Computed values

r²SCAN+U predicts that LiO<sub>5</sub>V<sub>2</sub> (Cmc2<sub>1</sub>) has a density of 3.13 g/cm³.
r2SCAN meta-GGA gives GdPtSi2 (Cmcm) a largest atomic moment of 7.09 μB, a magnetisation of 0.00 T, a size of the spin polarisation at Fermi level of 0.0 % and a lead of parallel spins over the best other order of -8 meV per magnetic atom.
r²SCAN+U+rVV10 gives CoMn<sub>2</sub>O<sub>4</sub> (cobalt manganite) (Cm) a density of 5.16 g/cm³ and an energy above competing phases of 27 meV/atom.
DFT (PBE) gives BeMgRh (Pnma) a volume of 13.7 Å³/atom.
DFT (PBE) gives HfS<sub>4</sub>Tl<sub>4</sub> (I4<sub>1</sub>/a) a computed least direct gap of 2.60 eV.
r2SCAN meta-GGA predicts that Ir4Pd2P3 (I4/mmm) has a volume of 14.6 Å³/atom.
r²SCANh predicts that CdMgSe<sub>2</sub> (I-42d) has a computed band gap of 2.67 eV.
r2SCAN meta-GGA gives HgPdF4 (P21/c) a density of 7.61 g/cm³, an energy above competing phases of 13 meV/atom and a cohesive energy of 2.85 eV/atom.
r2SCAN meta-GGA gives MnSe<sub>2</sub>V (P4/mmm) a density of 5.65 g/cm³, an energy above competing phases of 76 meV/atom and a cohesive energy of 4.16 eV/atom.
r2SCAN meta-GGA predicts that BaPt2Cd4 (P42/mnm) has a formation energy of -0.55 eV/atom.
When CoFeRuSi (F-43m) is measured, the saturation moment per atom is 1.2 μB (5 K, isothermal magnetisation). DFT (PBE) gives CoFeRuSi (F-43m) a magnetic moment of 1.17 μB/atom.
r²SCAN+rVV10 predicts that GeI<sub>3</sub>Li (P3m1) has a computed excess of a free layer's least direct gap over its band gap of 0.00 eV, a depth of a free layer's highest filled level below the vacuum's of 6.44 eV, a step in the vacuum level across a free layer of 1.53 eV, a computed excess of a free layer's band gap over the crystal's of -0.26 eV and a net moment of a free layer of 0 μB per nm².
r²SCAN+rVV10 gives UBr₂Cl (P2₁/m) a density of 6.31 g/cm³, an energy above competing phases of -3 meV/atom and a cohesive energy of 4.54 eV/atom.
r²SCAN+rVV10 gives YScSe3 (Pnma) a volume of 24.0 Å³/atom.
DFT (PBE) gives BrLaSe (Pnma) a volume of 28.2 Å³/atom.
r2SCAN meta-GGA gives BeCa<sub>2</sub>Ir<sub>3</sub> (R-3m) a formation energy of -0.46 eV/atom.
r2SCAN meta-GGA gives N<sub>6</sub>Nb<sub>5</sub> (P6<sub>3</sub>/mcm) a shear modulus of 164 GPa and a Young's modulus of 414 GPa.
In experiments on Cu2In2S6Si (monoclinic), the density is 4.2342 g/cm³ (X-ray density). r²SCANh gives Cu<sub>2</sub>In<sub>2</sub>S<sub>6</sub>Si (Cc) a computed least direct gap of 1.54 eV, a density of 4.19 g/cm³ and an energy above competing phases of 44 meV/atom.
DFT (PBE) gives KO<sub>6</sub>Os<sub>2</sub> (Fd-3m) a density of 6.48 g/cm³, an energy above competing phases of 12 meV/atom, a cohesive energy of 5.26 eV/atom and a states at Fermi level of 0.30 per eV per atom.
r2SCAN meta-GGA gives Ni<sub>3</sub>W (Pmmn) a volume of 11.6 Å³/atom.
r2SCAN meta-GGA predicts that In<sub>2</sub>NbTi (P4/mmm) has a magnetic moment of 0.00 μB/atom.
r²SCAN+rVV10 predicts that Cl<sub>6</sub>Cu<sub>2</sub>Pt (R-3) has a density of 4.72 g/cm³, an energy above competing phases of 19 meV/atom and a cohesive energy of 3.19 eV/atom.
r²SCAN+rVV10 gives Tl3PbNbO5 (Cm) a formation energy of -1.65 eV/atom.
r²SCAN+rVV10 gives YbScAs (I4/mmm) a density of 7.20 g/cm³, an energy above competing phases of 21 meV/atom, a cohesive energy of 4.33 eV/atom and a states at Fermi level of 0.67 per eV per atom.
DFT (PBE) predicts that BIrP<sub>4</sub>Si<sub>3</sub> (P1) has a computed band gap of 1.79 eV.
r2SCAN meta-GGA gives double perovskite Ba<sub>2</sub>EuO<sub>6</sub>Sb an energy given off on taking up CO2 of 1.72 eV per molecule and a mass that the first step takes up as CO2 of 11.4 %.
HSE06 hybrid DFT gives B<sub>2</sub>Be<sub>2</sub>O<sub>7</sub>Th (Pmn2<sub>1</sub>) a computed band gap of 6.52 eV.
DFT (PBE) predicts that B4CN4 (Fmm2) has a formation energy of -1.00 eV/atom.
When FeBr3 (R-3) is measured, the formation enthalpy is -268.2 kJ/mol (298 K). r²SCAN+rVV10 predicts that FeBr3 (R-3) has a formation energy of -0.68 eV/atom.
optB86b-vdW gives ClHO<sub>3</sub>Si<sub>2</sub> (Cm) a magnetic moment of 0.00 μB/atom.
r2SCAN meta-GGA gives Al<sub>2</sub>KO<sub>4</sub>Tl (P2<sub>1</sub>) a computed band gap of 3.49 eV.
DFT (PBE) gives tetragonal lanthanum vanadate a density of 4.54 g/cm³, an energy above competing phases of -212 meV/atom and a cohesive energy of 6.74 eV/atom.